Simulation summary

GGA-PBEsol run on (110)-oriented CsCl-type CoFe surface, film thickness 4.0 Å finished: density of states within about 0.2 eV of the Fermi energy = 0.778 states/eV per atom, spin polarisation near the Fermi level = -54.35 %, maximum local spin moment = 2.763 μB
GGA-PBEsol run on (010)-oriented Ag2AlCu surface (space group Cm, No. 8), film thickness 8.9 Å finished: γ_surf = 1.41 J/m^2
LDA run on Ti2MoSi6 (space group C222) (remark: doubtful: it includes the strain energy of another functional's geometry) finished: formation enthalpy = -0.64 eV atom⁻¹
SevenNet-l3i5+D3(BJ) (machine-learned potential) run on CdCl6Ge (space group R3, No. 146) finished: B0 = 14 GPa
revPBE run on Mg4Se3Te (space group P-43m, No. 215), Bi incorporated on the Se sublattice (BiSe), 1 out of 12 finished: net μ_spin per cell = 1 μB, maximum local spin moment = 0.225 μB
PBEsol+D3(BJ) run on alpha-tin monoxide (space group P4/nmm, No. 129), at a (001) biaxial strain of -0.75% finished: density of states within about 0.4 eV of the Fermi energy = 0.054 states/eV per atom
HSE06 run on BiSbTe3 (space group R3m, No. 160) finished: calculated minimum direct band gap = 0.559 eV
GGA-PBE run on AlGaMgO4 (space group R3m, No. 160), Si incorporated on the Al sublattice (SiAl), 1 out of 4 finished: substitutional energy = 3.07 eV
MACE-MPA-0 (machine-learned potential) run on CoMn2Ni (space group P4/mmm, No. 123) (remark: without LO-TO splitting) finished: highest-frequency Γ mode without LO–TO splitting = 264 1/cm
LDA run on (11-20)-oriented dibarium nitride surface (space group R-3m, No. 166), film thickness 9.8 Å finished: work function = 0.72 eV
GGA-PBE run on MoGeSi (space group P21/m), (010) surface, 6.8 Å film finished: work function = 4.55 eV
HSE06@PBE run on (11-20)-oriented AlInSb2 surface (space group P3m1, No. 156), film thickness 8.9 Å finished: electron affinity χ = 3.66 eV
HSEsol run on (111)-oriented c-silicon surface, slab thickness 9.5 Å, H-passivated finished: valence band maximum below the vacuum level = 5.24 eV
PBE+D3(BJ) run on portlandite (CaH2O2), freestanding sheet, number of layers: 2 finished: energy of cleavage = 0.51 J/m^2
r²SCAN run on C40 NbSi2 (space group P6222), (0001) surface, 6.6 Å film (remark: doubtful: it includes the strain energy of another functional's geometry) finished: γ_surf = 2.38 J/m^2
GGA-PBEsol run on N5Ti4Zr (space group C2/m, No. 12) finished: lowest Γ-point phonon frequency excluding acoustic modes (imaginary reported as negative) = 178.8 1/cm
LDA run on alpha-GeSe (space group Pnma), sheet, 4 layers finished: valence band maximum below the vacuum level = 4.85 eV; vs experiment: GeSe (orthorhombic (GeS-type, Pnma)): ionisation energy 5.47 eV (photoemission)
LDA run on (110)-oriented B1 yttrium nitride surface, film thickness 6.9 Å finished: valence band maximum below the vacuum level = 3.16 eV
LDA run on HLaO (space group P4/nmm, No. 129), As incorporated on the O sublattice (AsO), 1 out of 8 (remark: doubtful: it includes the strain energy of another functional's geometry) finished: substitutional energy = 7.39 eV
SevenNet-l3i5+D3(BJ) (machine-learned potential) run on Ga5InP6 (space group P3m1, No. 156) finished: formation enthalpy = -0.34 eV atom⁻¹
r²SCAN run on Al2O6PbSn (space group R3, No. 146), neutral Al-on-Pb antisite (AlPb), 40-atom supercell finished: mean radial shift ⟨Δr⟩ of the defect's first neighbours (negative if inward) = -0.358 angstrom, largest atomic shift in the host crystal = 0.503 angstrom
PET-OMat-S (machine-learned potential) run on MgS2Zn (space group P-4m2, No. 115) finished: alloy formation enthalpy from the F-43m parent compounds ZnS and MgS = 12.77 meV per atom
LDA run on (100)-oriented γ-NOTa surface, film thickness 18.7 Å (remark: doubtful: it includes the strain energy of another functional's geometry) finished: γ_surf = 1.23 J/m^2
HSE06 run on GeO8Ti3 (space group R3m, No. 160) finished: calculated bandgap = 5.09 eV